Calculated properties

ordered HfS<sub>0.5</sub>Se<sub>1.5</sub> (space group P-3m1, no. 164)
functional: DFT (LDA)
theoretical largest E<sub>g</sub> near the Fermi energy: 0.389 eV
theoretical E<sub>LUMO</sub> − E<sub>HOMO</sub>: 0.389 eV
experiment: HfS0.5Se1.5 (alloy, P-3m1): band gap 1.35 eV (300 K, optical absorption edge)